{"formula": "SnAg2BaSeS3", "sg": "No. 1", "xc": "r²SCAN+rVV10 with HSE06 band edges", "p type limit above valence band [eV]": -0.87, "n type limit below conduction band [eV]": 0.69}
{"formula": "AgHg2AlS4", "sg": "I-42m", "case": "Hg on Ag's site", "xc": "DFT-HSE06", "transition level above valence band (+1/0) [eV]": 1.57, "transition level below conduction band (+1/0) [eV]": 0.00}
{"formula": "zinc zirconium niobium oxide (ZnZrNb2O8)", "sg": "No. 3", "case": "Al on the Zn site (Al_Zn)", "xc": "DFT-HSE06", "remark": "further charges may be stable", "transition level above valence band (+1/0) [eV]": 4.13, "transition level below conduction band (+1/0) [eV]": 0.72}
{"formula": "Ba3Al2Ge2", "sg": "Immm", "case": "(001) surface, ending in Ba over Ge", "xc": "DFT-r2SCAN", "work function [eV]": 1.67}
{"formula": "niobium selenide (NbSe2)", "sg": "No. 160", "xc": "r²SCAN+rVV10", "layer net moment [μB per formula unit]": 1, "layer thickness between outermost nuclei [Å]": 3.35, "layer strain when freed [%]": 0.0, "layer spacing in the crystal [Å]": 6.46, "shortest contact between layers [Å]": 3.71}
{"formula": "double perovskite TaScBa2O6", "case": "antisite Ba on the Sc sublattice (Ba_Sc)", "xc": "r²SCAN with HSE06 band edges", "remark": "further charges may be stable", "transition level above valence band (+1/-1) [eV]": 1.32, "transition level below conduction band (+1/-1) [eV]": 3.34}
{"formula": "niobium vanadium silicide (Nb4V2Si5)", "sg": "No. 72", "case": "(0 1 1) slab, top layer NbVSi, then Nb", "xc": "DFT-r2SCAN", "work function [eV]": 3.92}
{"formula": "triclinic W2La2O9", "xc": "DFT-r2SCAN", "cohesive energy with spin-orbit coupling [eV/atom]": 6.75}
{"formula": "SrMnO3", "sg": "C2221", "xc": "r²SCAN+U", "volume [Å³/atom]": 11.7, "experiment": "SrMnO3 (P63/mmc): volume 11.64 Å³/atom (diffraction)"}
{"formula": "2H-MoS2", "sg": "P63/mmc", "case": "interstitial Ag", "xc": "r²SCAN+rVV10 with HSE06 band edges", "transition level above valence band (+1/0) [eV]": 1.38, "transition level below conduction band (+1/0) [eV]": 0.09}
{"formula": "(0001) beta′-Mg9Si5 surface", "case": "top layer half a plane of Si, then Mg3Si", "xc": "DFT-r2SCAN", "mean surface energy [J/m²]": 0.99, "mean tensile surface stress averaged over directions [N/m]": -0.2}
{"formula": "(1 1 1) intermetallic PrCd surface", "sg": "No. 221", "case": "top layer half a plane of Cd, then Pr", "xc": "DFT-r2SCAN", "outer atoms move out from slab middle (Cd) [Å]": -0.34}
{"formula": "YMg0.233Au0.767", "sg": "No. 221", "case": "substitutionally disordered alloy", "xc": "DFT-r2SCAN", "volume [Å³/atom]": 23.9}
{"formula": "zincblende Si0.5Ge0.5", "case": "complex formed by a Ge vacancy defect and As on the Si site (Vac_Ge–As_Si), an ordered alloy", "xc": "DFT-r2SCAN", "remark": "As_Si–v_Ge(0) can rearrange into a lower defect; As_Si–v_Ge(-1) can rearrange into a lower defect", "transition level above valence band (0/-1) [eV]": 0.25}
{"formula": "C4H4CaO6", "sg": "No. 15", "case": "Cl on the O site (Cl_O), site 8f at 0.1 0.46 0.8", "xc": "DD-RSH-CAM", "transition level above valence band (+1/0) [eV]": 5.63, "transition level below conduction band (+1/0) [eV]": 3.47}
{"formula": "Sr2TaN3", "sg": "Cmc21", "case": "N vacancy, site 8b at 0.14 0.2 0.53", "xc": "r²SCAN with HSE06 band edges", "remark": "further charges may be stable", "transition level above valence band (+2/+1) [eV]": 0.52, "transition level below conduction band (+2/+1) [eV]": 2.77}